DFT results

GGA-PBEsol gives BPO<sub>4</sub> (P1) (-3% (001) biaxial strain) a mean atomic volume of 9.5 Å^3/atom. Experimentally, unstrained BPO4 (P3121) has a volume of 9.48 Å³/atom (diffraction).

GGA-PBE gives AuAlMo<sub>2</sub>O<sub>8</sub> (P2) a mean atomic volume of 11.5 Å^3/atom.